Computed values

We ran r²SCAN+D4 on La₂BiTe (R3̄m) and found that its energy of formation is -1.60 eV per atom. When the (112̄0) face of TiNiAl₂ (P3m1) (7.0 Å thin film) is calculated with DFT (PBEsol), the density of states within about 0.2 eV of the Fermi level is 0.807 states/eV per atom. When V_K⁰ in K₃TeH (Pm3̄m) (periodic cell with 40 atoms) is calculated with DD-RSH-CAM, the calculated widest gap near the Fermi level is 3.820 eV, the net spin moment of the cell is 1 μB and the largest spin moment on one atom is 0.165 μB. When BaMg₅Pt₂ (Immm) is calculated with DFT (PBEsol), the lowest optical phonon at the zone centre (negative if imaginary) is 67.11 cm⁻¹. In the lab, Ba2ZnO3 (C2/c) shows a = 5.833, b = 11.376, c = 12.585 Å (cell quoted from Z. Anorg. Allg. Chem. 612, on the paper's own axes). When Ba2ZnO3 (C2/c) is calculated with HSE06 hybrid DFT, the lattice constant a is 5.892 Å, the lattice constant b is 11.37 Å, the lattice constant c is 12.53 Å and the β of the conventional cell is 93.21 °. When an isolated sheet of VSnS₄ (Pmn2₁) (layer number N = 1) is calculated with HSE06+D3(BJ), the net moment is 0.17 μB per atom. We ran PET-OMAD-S (machine-learned potential) on the (010) surface of Nb2Te3 (P21/m) (3.6 Å film) and found that its surface energy is 0.76 J/m². When the (110) face of Cs₂NaTiBr₆ (Fm3̄m) (7.7 Å thin film) is calculated with HSE06 hybrid DFT, the largest spin moment on one atom is 0.906 μB. We ran r2SCAN meta-GGA on Fe₄Co₃Ni (R3̄m) and found that its lattice constant a is 4.015 Å and its lattice constant c is 19.68 Å. When Ta_Nb in CaNb₂Ir₂ (I4/mmm) (1 of 10 replaced) is calculated with vdW-DF2, the substitution energy is -0.11 eV. We ran r2SCAN meta-GGA on Pb substituting for Mg in MgY3O (R-3m) (1 in 7) and found that its lattice constant a is 6.821 Å, its lattice constant c is 8.352 Å, its mean distance from the doped site to its 12 nearest neighbours is 3.413 Å and its change in volume per atom is -0.760 %. When TiCu₇Au₂ (C2/m) is calculated with DFT (PBEsol), the density of states within about 0.4 eV of the Fermi level is 0.460 states/eV per atom and the energy of mixing from TiAu9 and TiCu9 in the C2/m structure is -19.79 meV/atom.